First-principles data

Crystal  Symmetry  measured  Theory  Atomic volume [A^3/atom]
RbVTeO6  C2, monoclinic  -  r²SCAN  14
AgCdGaTe3  Cm, monoclinic  -  HSE06+D3  31
CaNiIn2  Cmcm, orthorhombic  -  r²SCAN  21
Nb6HgIn  Pm-3, cubic  -  GGA-PBEsol  18
skutterudite Sn3Ir2Se3  -  -  r²SCAN  23
In2GaAlP4  I-4  -  r²SCAN  23
Sb2O2(SO4)  P2_12_12, orthorhombic  -  r2SCAN+D4  15
Mg2PBr  P3m1, trigonal  -  r2SCAN+rVV10  23
ScTaS4  P2/m, monoclinic  -  vdW-DF3-opt2  21
Ca2AgSi3  Fmmm, orthorhombic  volume = 21.55 Å³/atom (diffraction)  r²SCAN  21
SiP2O7  P6_3/m, hexagonal  SiP2O7 (P21/c): volume = 10.88 Å³/atom (diffraction)  r²SCAN  12
SbSF  Pnma  -  r²SCAN  23
CaPdSi  P2_13, cubic  -  r²SCAN  21
AsSeCl  P2_1/c, monoclinic  -  HSE06+D3  25
ZrCl3  P6_3/mcm, hexagonal  ZrCl3 (C2/m): volume = 40.84 Å³/atom (diffraction)  r2SCAN+rVV10  26
Ti2NCl2 MXene  -  -  r2SCAN+rVV10  15
KCuTe2  P4/nmm  -  r2SCAN+rVV10  29
Rb2BiCl3F2  P21/m  -  r2SCAN+rVV10  25
KNaAgPS4  I-4, tetragonal  -  r²SCAN  24
BaPdH3  Pm-3m  -  r²SCAN  13
Ti4B4CN  R-3m, rhombohedral  -  r²SCAN  9
HoLuNb2C4  Imma, orthorhombic  -  r²SCAN  13
PbO  P2_13, cubic  PbO (P4/nmm): volume = 19.65 Å³/atom (30 K, diffraction)  r²SCAN  20
CsVOF4  P4  CsVOF4 (Pnma): volume = 17.43 Å³/atom (diffraction)  r2SCAN+rVV10  18